Simulation summary

[HSE06] β-Mg3As2 [P-3m1]: calculated direct gap Eg^dir = 1.73 eV, calculated E_gap with SO coupling = 1.51 eV [lab value: Mg3As2 (cubic, Ia-3): band gap 2.6 eV]
[HSE06] C8H8Ag2N6O7S [Cc]: calculated direct gap Eg^dir = 3.22 eV, calculated E_gap with SO coupling = 3.17 eV
[HSE06] Bi2O3 [Pm]: calculated direct gap Eg^dir = 3.23 eV, calculated E_gap with SO coupling = 2.58 eV, calculated minimum vertical band gap in the presence of SOC = 3.09 eV [lab value: Bi2O3 (α, monoclinic, P21/c): band gap 2.8 eV; Bi2O3 (β, tetragonal, P-421c): band gap 2.58 eV]
[HSE06] potassium sodium osmium oxide (K3NaOs2O8) [P-3m1]: calculated direct gap Eg^dir = 2.50 eV
[HSE06] sodium gadolinium copper fluoride (NaGdCu2F8) [I422]: calculated direct gap Eg^dir = 5.57 eV
[HSE06] lead chromium vanadium oxide (PbCrVO5) [C2/c]: calculated direct gap Eg^dir = 2.93 eV, calculated E_gap with SO coupling = 2.64 eV
[GW (G0W0@r²SCAN)] lanthanum gallium aluminum oxide (La2GaAlO6) [C2/m]: calculated direct gap Eg^dir = 6.10 eV, quasiparticle renormalization factor Z at the VBM = 0.78, quasiparticle renormalization factor Z at the CBM = 0.84, calculated E_gap with SO coupling = 5.96 eV, calculated minimum vertical band gap in the presence of SOC = 6.08 eV
[HSE06] C2H10CeCl3O3 [P-1]: calculated direct gap Eg^dir = 4.66 eV
[HSE06] dysprosium hafnium molybdenum oxide (Dy2Hf2Mo7O28) [C2/c] (remark: 4f levels left out): calculated direct gap Eg^dir = 4.71 eV, calculated E_gap with SO coupling = 4.67 eV, calculated minimum vertical band gap in the presence of SOC = 4.70 eV
[HSE06] Zn2GeSe4 [I-4]: calculated direct gap Eg^dir = 2.02 eV, calculated E_gap with SO coupling = 1.88 eV, calculated minimum vertical band gap in the presence of SOC = 1.88 eV
[r²SCAN] radium technetium oxide (Ra3Tc2O7) [I4/mmm]: calculated direct gap Eg^dir = 1.42 eV, calculated E_gap with SO coupling = 1.40 eV
[HSE06] zinc nickel iron fluoride (ZnNiFeF6) [P42nm]: calculated direct gap Eg^dir = 3.35 eV
[HSE06] SnSeS [P63mc]: calculated direct gap Eg^dir = 1.79 eV, calculated E_gap with SO coupling = 1.32 eV, calculated minimum vertical band gap in the presence of SOC = 1.76 eV [lab value: SnSeS (alloy, P-3m1): band gap 1.59 eV (nanostructure, diffuse reflectance)]
[HSE06] TbBO3 [Ama2] (remark: 4f levels left out): calculated direct gap Eg^dir = 6.90 eV
[HSE06] La2Ag2Ti3O10 [I4/mmm]: calculated direct gap Eg^dir = 3.73 eV, calculated E_gap with SO coupling = 3.32 eV
[r²SCAN+rVV10] sodium cerium plutonium sulfide (Na3CePu3S8) [R-3m]: calculated direct gap Eg^dir = 0.29 eV
[r²SCAN+U] Ni2O(BO3) [Pnma]: calculated direct gap Eg^dir = 0.54 eV
[HSE06] RbLiP2O6 [Fdd2]: calculated direct gap Eg^dir = 7.19 eV, calculated E_gap with SO coupling = 7.19 eV
[r²SCAN+rVV10] Re2O3Cl7 [P21/c]: calculated direct gap Eg^dir = 0.72 eV, calculated E_gap with SO coupling = 0.67 eV
[HSE06] AuClF [P-1]: calculated direct gap Eg^dir = 2.39 eV, calculated E_gap with SO coupling = 2.12 eV, calculated minimum vertical band gap in the presence of SOC = 2.38 eV
[r²SCAN] CsLiOsH6 [Cm]: calculated direct gap Eg^dir = 2.07 eV, calculated E_gap with SO coupling = 1.06 eV
[HSE06] cesium thallium indium bromide (Cs2TlInBr6) [Fm-3m]: calculated direct gap Eg^dir = 3.05 eV, calculated E_gap with SO coupling = 2.18 eV, calculated minimum vertical band gap in the presence of SOC = 2.97 eV
[HSE06] K3TbSi2O7 [P63/mcm] (remark: 4f levels left out): calculated direct gap Eg^dir = 5.30 eV
[HSE06] cesium manganese americium selenide (CsMnAmSe3) [Cmcm]: calculated direct gap Eg^dir = 1.52 eV
[HSE06] K6HBr3Cl2 [C2/m]: calculated direct gap Eg^dir = 5.18 eV, calculated E_gap with SO coupling = 5.03 eV
[HSE06] C16H13Cl2P [P-1]: calculated direct gap Eg^dir = 2.78 eV, calculated E_gap with SO coupling = 2.78 eV
[HSE06] Ag2Ni3F8 [C2/m]: calculated direct gap Eg^dir = 4.24 eV
[HSE06] Cs2(OH)F [P21/m]: calculated direct gap Eg^dir = 5.54 eV, calculated E_gap with SO coupling = 5.44 eV
[HSE06] strontium cadmium chloride (SrCd3Cl8) [R-3m]: calculated direct gap Eg^dir = 4.82 eV, calculated E_gap with SO coupling = 4.81 eV
[HSE06] lanthanum gadolinium gold oxide (La2GdAuO6) [P-1]: calculated direct gap Eg^dir = 3.57 eV, calculated E_gap with SO coupling = 3.40 eV
[r²SCAN] PbCuScSe2S [Cmcm]: calculated direct gap Eg^dir = 1.45 eV, calculated E_gap with SO coupling = 1.01 eV
[HSE06] K6IBr5 [C2/m]: calculated direct gap Eg^dir = 5.34 eV, calculated E_gap with SO coupling = 5.09 eV, calculated minimum vertical band gap in the presence of SOC = 5.09 eV